{"compound": "P63/m Si3N4(10-10) on R-3m Bi2Te2Se(0001)", "method": "r2SCAN+rVV10 with HSE06 band edges", "valence band lineup (Si3N4 measured from Bi2Te2Se) [eV]": -1.24, "conduction band lineup (Si3N4 measured from Bi2Te2Se) [eV]": 4.25}
{"compound": "amorphous AlO0.6N0.6 in contact with GaN", "method": "dielectric-dependent PBE0", "remark": "a learned potential made the glass", "theoretical band-gap energy of the gate insulator [eV]": 4.70}
{"compound": "ZrSiSe(001) on top of Hf5Te4(110)", "method": "r2SCAN+rVV10", "W_sep [J/m²]": 0.839, "shortest interatomic distance across the interface [Å]": 2.74, "CPD [eV]": 1.46}
{"compound": "MoP(10-10) on top of CaSc2O4(001)", "method": "r2SCAN+rVV10", "shortest interatomic distance across the interface [Å]": 1.67, "interfacial dipole energy [eV]": 2.08}
{"compound": "Ag(111) on top of GaSe(0001) (P63/mmc)", "method": "r2SCAN+rVV10", "remark": "this method failed a lab check: work of separation", "W_sep [J/m²]": 0.512}
{"compound": "AlGaAs2(100) [zincblende (110)] on top of Cu2GeSe3(010)", "method": "r2SCAN+rVV10", "W_sep [J/m²]": 1.62, "shortest interatomic distance across the interface [Å]": 2.34, "interfacial dipole energy [eV]": -0.374}
{"compound": "Al(111) on top of Li2CN2(101), fit 2", "method": "r2SCAN+rVV10", "remark": "this method failed a lab check: work of separation", "W_sep [J/m²]": 0.447}
{"compound": "I4/mmm In(001) on Fm-3m HfN(100)", "method": "r2SCAN+rVV10", "W_sep [J/m²]": 1.33, "shortest interatomic distance across the interface [Å]": 2.65, "CPD [eV]": 1.72}
{"compound": "Er on Si(111)", "method": "r2SCAN with HSE06 band edges", "remark": "4f levels left out", "φ_Bn [eV]": 0.0986, "φ_Bp [eV]": 1.02, "lab value": "Er on Si: Schottky barrier for electrons 0.39 eV (n-type Si, contact is silicide formed by reaction of the metal), Schottky barrier for holes 0.68 eV (p-type Si, polycrystalline metal; C-V value slightly higher, I-V)"}
{"compound": "Ca(100) on CuPN2(110), fit 2", "method": "r2SCAN+rVV10 with HSE06 band edges", "remark": "this method failed a lab check: a barrier's change between two metals on one substrate", "φ_Bn [eV]": 2.12, "φ_Bp [eV]": 1.17}
{"compound": "junction between CaHfO3 and SrSnO3 on GdScO3(001)", "method": "a dielectric-dependent hybrid + SOC", "valence band lineup (CaHfO3 measured from SrSnO3) [eV]": 0.380, "theoretical bandgap of CaHfO3 [eV]": 6.71, "theoretical bandgap of SrSnO3 [eV]": 4.50}
{"compound": "Sc–amorphous ZrO2 interface", "method": "r2SCAN meta-GGA", "remark": "a learned potential made the glass; this method failed a lab check: effective work function on HfO₂", "effective workfunction Φ_eff [eV]": 3.64}
{"compound": "NbP(101) on Ag2SO4(011)", "method": "r2SCAN+rVV10 with HSE06 band edges", "remark": "this method failed a lab check: a barrier's change between two metals on one substrate", "φ_Bn [eV]": 0.458, "φ_Bp [eV]": 2.71}
{"compound": "TiO2(112) (I41/amd) on top of Ba4Sb2O(001)", "method": "r2SCAN+rVV10 with HSE06 band edges", "valence band lineup (TiO2 measured from Ba4Sb2O) [eV]": -3.78, "conduction band lineup (TiO2 measured from Ba4Sb2O) [eV]": -1.15}
{"compound": "Fm-3m NdS(100) on Ibam SiS2(010)", "method": "r2SCAN+rVV10", "shortest interatomic distance across the interface [Å]": 3.07, "interfacial dipole energy [eV]": -0.910}
{"compound": "junction between ZnSe0.625Te0.375 and InP on InP(110)", "method": "HSE06 + SOC", "remark": "this method failed a lab check: barrier for electrons", "conduction band lineup (InP measured from ZnSe0.625Te0.375) [eV]": -0.399}
{"compound": "CaRhIn4", "space_group": "Pmma, No. 51", "method": "r2SCAN meta-GGA", "E_form [eV/atom]": -0.52}
{"compound": "Al(100) on top of MgMoO4(110)", "method": "r2SCAN+rVV10", "shortest interatomic distance across the interface [Å]": 1.91, "interfacial dipole energy [eV]": 1.02}
{"compound": "rhombohedral Sb2Se3", "space_group": "R-3m", "method": "r2SCAN+rVV10", "theoretical E_gap [eV]": 0.15, "lab value": "Sb2Se3 (orthorhombic, (Sb2Se3)n ribbons along c, Pnma): band gap 1.29 eV (single crystal, 300 K, optical absorption)"}
{"compound": "RbBr(110) on top of InS(100)", "method": "r2SCAN+rVV10 with HSE06 band edges", "valence band lineup (RbBr measured from InS) [eV]": 0.652, "conduction band lineup (RbBr measured from InS) [eV]": 4.12}
{"compound": "P6/mmm MgB2(0001) on R3m InSe(0001)", "method": "r2SCAN+rVV10", "remark": "this method failed a lab check: work of separation", "W_sep [J/m²]": 1.36}
{"compound": "AlP(110) on top of RbLaO2(10-14)", "method": "r2SCAN+rVV10", "W_sep [J/m²]": 0.794, "shortest interatomic distance across the interface [Å]": 1.74, "interfacial dipole energy [eV]": 2.14}
{"compound": "WS2(0001) on top of MoSe2(0001)", "method": "r2SCAN+rVV10 with HSE06 band edges", "valence band lineup (WS2 measured from MoSe2) [eV]": -0.256, "conduction band lineup (WS2 measured from MoSe2) [eV]": -0.153}
{"compound": "Im-3m Mo(110) on P63/mmc Tl(10-11)", "method": "r2SCAN+rVV10", "W_sep [J/m²]": 2.27, "shortest interatomic distance across the interface [Å]": 2.92, "CPD [eV]": 1.03}